1. LuZn2Ga (Cmcm): PET-OMat-S (machine-learned potential) volume 17.9 Å³/atom
2. Rh₄AuMg₃ (I4₁/amd), at a pressure of 5 GPa: DFT-r2SCAN volume 14.5 Å³/atom
3. UNi2In (Fm-3m), +2.4% biaxial strain in the (001) plane: SevenNet-l3i5 (machine-learned potential) volume 17.3 Å³/atom
4. PbAg₂C₂O₆ (P3̄): rev-vdW-DF2 volume 14.6 Å³/atom
5. ε-Ti₂N (P4₂/mnm): SCAN volume 12.3 Å³/atom [experiment: volume = 12.37 Å³/atom (diffraction)]
6. Sn4GeSi3 (Cm), +1.6% biaxial strain in the (001) plane: DFT-PBEsol volume 27.7 Å³/atom
7. COS (R3m), biaxially strained by +1% in the (101̄0) plane: PET-OMat-S+D3(BJ) (machine-learned potential) volume 21.7 Å³/atom
8. Pt3Ag2Cu2 (C2/m): EAM (force field) volume 14.4 Å³/atom